FeBi2F8 (space group C2/m) | r2SCAN0 | net moment 0.36 μB per atom
Fe2CoB2 (space group Immm), P = 10 GPa | LDA | net moment 0.65 μB per atom
Ba3Mn2O5 (space group Immm) | HSE06 | net moment 0.69 μB per atom
inverse Heusler Mn2CoGe | PBEsol+SOC (remark: doubtful) | net moment 0.75 μB per atom [experiment: saturation moment per atom 0.7475 μB (polycrystal, 5 K, SQUID)]
Cr2Pd3Pt5 (space group Pm), ferromagnetic | vdW-DF2 | net moment 0.60 μB per atom
BaAg2MnS4 (space group I222), sheared by +1.5% between the [001] and [100] axes | optB88-vdW | net moment 0.39 μB per atom
CsUZrTe5 (space group Pmma), sheared by +2.25% between the [001] and [010] axes | HSE06 (remark: doubtful) | net moment 0.23 μB per atom
ordered VSi0.5Ge0.5 (space group Pmc21) | PBEsol | net moment 0.25 μB per atom
Zr4TiAl3 (space group Fmmm) | optB88-vdW | net moment 0.10 μB per atom
Ni2BiSbO8 (space group Imm2) | PBEsol | net moment 0.15 μB per atom
Fe7Co2Al3 (space group Cm) | HSE06 | net moment 1.84 μB per atom
Ni3Rh3Al2 (space group Pmmm) | r²SCAN | net moment 0.34 μB per atom
In2VCl5Br (space group I4mm) | HSE06 | net moment 0.11 μB per atom
In2CuTiS4 (space group Amm2), lattice parameters set to In2CuMnS4 values | HSEsol | net moment 0.12 μB per atom
Fe5Tl (space group P4/mmm) | r²SCAN | net moment 2.22 μB per atom
Fe3Ge (space group Fm-3m), +1% biaxial strain in the (110) plane | PBEsol | net moment 1.30 μB per atom [experiment: unstrained Fe3Ge (Fm-3m): saturation moment per atom 1.323 μB (saturation magnetisation)]
HfCrPd6 (space group P4/mmm) | r2SCAN-L | net moment 0.40 μB per atom
PtFe2Ni5 (space group Cmmm) | LDA | net moment 1.11 μB per atom
CrCu5As (space group P4/mmm) | r²SCAN (remark: not the ground state) | net moment 0.59 μB per atom
Mn3Si (space group Pm-3n), lattice parameters set to Mo3Si values | WC | net moment 1.95 μB per atom
Ir7Ni3 (space group C2/m), +2.25% biaxial strain in (001), no Poisson relaxation | BEEF-vdW (remark: doubtful) | net moment 0.29 μB per atom
Cr3Au5 (space group Cmmm), at 6 GPa | HISS (remark: not the ground state) | net moment 1.71 μB per atom
GdMnSi (space group P4/nmm), +1% biaxial strain in the (100) plane | TM (remark: doubtful) | net moment 1.79 μB per atom [experiment: unstrained GdMnSi (P4/nmm): saturation moment per atom 1.667 μB (magnetisation)]
Co9AgSn2 (space group P-3m1) | PBEsol | net moment 1.03 μB per atom
CuV2O6 (space group P-1), +1% uniaxial deformation along [001] | r²SCAN | net moment 0.11 μB per atom
O (space group P42/mnm) | SCAN0 | net moment 1.00 μB per atom
Y2Ru2O7 (space group Fd-3m), -3% biaxial strain in (001), no Poisson relaxation | optPBE-vdW | net moment 0.07 μB per atom
Sr2CoZnO2S2 (space group P3m1), lattice parameters set to Sr2CoZnO2Se2 values | HSE06 | net moment 0.38 μB per atom
U2Ir2Sn (space group P4/mbm) | PBEsol | net moment 0.36 μB per atom
Mn3NbZn8 (space group P3m1) | PBEsol | net moment 0.65 μB per atom
Fe2Co3PtNi2 (space group Cmmm) | PBEsol | net moment 1.47 μB per atom
Ti4MnAu3 (space group P4/mmm), on the lattice of Ti4MnCu3 | HSE06 | net moment 0.31 μB per atom